DFT results

formula & symmetry & system & experiment & functional & remark & result \\
\hline
magnesium cadmium zinc oxide (Mg$_2$CdZn$_5$O$_8$) & R3m & - & - & SevenNet-0 (machine-learned potential) & - & mean atomic volume 12.9 Å³/atom \\
Lu-Ni-Cd compound LuNiCd$_3$ & Pm$\bar{3}$m & - & - & GGA-PBE & - & magnetization M 0.00 Bohr magnetons per atom \\
tetragonal perovskite BaTiO$_3$ & - & - & electron mass 6.5 m_e (n-type) & r2SCAN+SOC & - & electron effective mass m* 0.67 m_e \\
Co-Cu compound CoCu & R$\bar{3}$m & - & - & GGA-PBEsol & - & magnetization M 0.78 Bohr magnetons per atom \\
AlB2-type TiB$_2$ & - & - & - & GGA-PBEsol & - & min. optical phonon freq. at Γ (imag. as negative) 525.8 cm⁻¹ \\
Sn$_2$Ge$_2$SeS$_2$Te & Pm & ordered Pm structure with 22% unlike-atom pairs & - & GGA-PBEsol & - & mean atomic volume 24.1 Å³/atom \\
strontium ruthenium tin oxide (Sr$_3$Ru$_2$SnO$_9$) & Cmmm & biaxial ε$_∥$ = -1.5%, (001) plane & - & GGA-PBE & - & N(E) within ~0.4 eV of E$_F$ 0.302 states/eV per atom; spin polarization near the Fermi level -20.03 %; maximum local spin moment 1.447 Bohr magnetons; average of the two in-plane principal stresses (tension taken as positive) -5.872 GPa \\
fluorite-type CoSi2 & Fm-3m & -3% biaxial strain in the (001) plane & - & GGA-PBEsol & - & N(E) within ~0.2 eV of E$_F$ 0.345 states/eV per atom; mean Fermi speed 7.256 10⁵ m/s; strain energy per atom 16.56 meV per atom; average of the two in-plane principal stresses (tension taken as positive) -6.904 GPa \\
Bi$_3$SbS$_3$Te$_3$ & - & free-standing 2D crystal & - & GGA-PBE & - & electron effective mass m* 0.11 m_e \\
WNi2Al & Fm-3m & - & - & DFT-LDA & - & min. optical phonon freq. at Γ (imag. as negative) 155.9 cm⁻¹ \\
tungsten molybdenum nitride (W$_2$MoN$_3$) & Amm2 & biaxial ε$_∥$ = +1.5%, (010) plane & - & GGA-PBE & - & lattice parameter along the a axis 2.931 Å; b lattice parameter 2.844 Å; c 15.16 Å; density 13.29 g cm⁻³; mean nearest-neighbour (NN) spacing 2.202 Å; minimum first-shell distance around N 2.191 Å \\
WMoS$_2$Se$_2$ & P3m1 & - & - & optB88-vdW & - & electron effective mass m* 0.52 m_e \\
lonsdaleite (C) & P6$_3$/mmc & external pressure of 4 GPa & C (diamond, Fd-3m) at ambient pressure: smallest direct gap 7.12 eV (onset of direct absorption, natural diamond, optical absorption) & GW (G₀W₀@PBEsol) & - & computed lowest direct band-gap energy E$_{dir}$ 6.658 eV \\
hafnium zirconium titanium selenide (HfZrTiSe$_6$) & P3m1 & - & - & GGA-PBE & - & density 6.770 g cm⁻³; mean nearest-neighbour (NN) spacing 2.647 Å; lattice parameter along the a axis 4.960 Å; c 9.111 Å; mean distance between the Se site and its first-shell neighbors 3.030 Å \\
rubidium bismuth arsenide (Rb$_6$BiAs) & P4/mmm & external pressure of 3 GPa & - & GGA-PBE & - & lattice parameter along the a axis 5.878 Å; c 8.422 Å; density 4.547 g cm⁻³; mean nearest-neighbour (NN) spacing 3.586 Å; minimum first-shell distance around Rb 3.557 Å; distance from rubidium to the furthest atom in its first coordination sphere 4.415 Å \\
Ta-Nb-Ni compound TaNbNi$_6$ & Pmm2 & biaxial ε$_∥$ = +1.5%, (100) plane & - & SevenNet-l3i5 (machine-learned potential) & - & strain energy per atom 5.162 meV per atom; average of the two in-plane principal stresses (tension taken as positive) 4.339 GPa \\
InGaPSb & P3m1 & - & - & PET-OMat-S (machine-learned potential) & - & heat of formation -0.13 eV/atom \\
ZrHfSiO$_6$ & P2 & external pressure of 1 GPa & - & GGA-PBEsol & - & mean atomic volume 20.5 Å³/atom \\
CuPt-type InAlP$_2$ & - & - & In0.5Al0.5P (zincblende random alloy, F-43m): smallest direct gap 2.6 eV (film, low-temperature optical absorption) & GW (G₀W₀@PBE) & - & computed lowest direct band-gap energy E$_{dir}$ 2.162 eV \\
NaCl-type NaI & - & external pressure of 0.5 GPa & NaI (Fm-3m) at ambient pressure: volume 33.90 Å³/atom (diffraction) & PW91 & - & mean atomic volume 33.7 Å³/atom \\
zirconium sulfide (ZrS$_2$) & - & free-standing 2D crystal & - & GGA-PBEsol & - & E$_{vac}$ − E$_{CBM}$ 5.41 eV \\
CuAlSiSe4 & I-4 & - & - & PET-OMat-S (machine-learned potential) & - & elastic constant C$_{44}$ 36.11 GPa \\
cubic AlN & F$\bar{4}$3m & - & - & GGA-PBEsol & doubtful & harmonic average of the effective mass of holes over crystal directions 0.654 m_e \\
Bi-Au-Pd-Sn compound BiAuPdSn & P3m1 & - & - & GGA-PBEsol & - & N(E) within ~0.2 eV of E$_F$ 0.414 states/eV per atom; mean Fermi speed 9.138 10⁵ m/s; unscreened plasma energy averaged over polarisation directions 6.848 eV; in-plane Drude plasma frequency 7.243 eV; c-axis unscreened plasma energy 5.981 eV; bulk resistivity × MFP, directional mean 10.68 10⁻¹⁶ Ω m² \\